DFT results

InB2AsSb2 in P3m1 by r2SCAN+SOC → theoretical band gap 0.00 eV
PtZnScMg in P4mm by r2SCAN → resistivity times mean free path, ρλ (along c) 9.442 10⁻¹⁶ Ω m²
ordered Sc0.5In0.25Ga0.25N in P4mm by r2SCAN → volume 11.4 Å³ per atom
bcc molybdenum, -1.5% strain applied along the [001] axis by LAK → density of states within about 0.2 eV of the Fermi level 0.543 states/eV per atom, mean Fermi velocity 8.203 10⁵ m/s, Drude plasma energy (mean over directions) 8.164 eV, Drude plasma energy (in the basal plane) 8.129 eV, Drude plasma energy (along c) 8.233 eV, resistivity times mean free path, ρλ (mean over directions) 6.825 10⁻¹⁶ Ω m² [lab value: Mo (Im-3m): product of resistivity and mean free path = 7.7 10⁻¹⁶ Ω m² (film, 295 K, by Fuchs' model, Fuchs-Sondheimer fit of resistivity against thickness); unstrained Mo (Im-3m): plasma energy = 5.78 eV (from infrared Drude fit, optical), plasma energy = 7.46 eV (Drude fit by eye to infrared optical constants), plasma energy = 7.5 eV]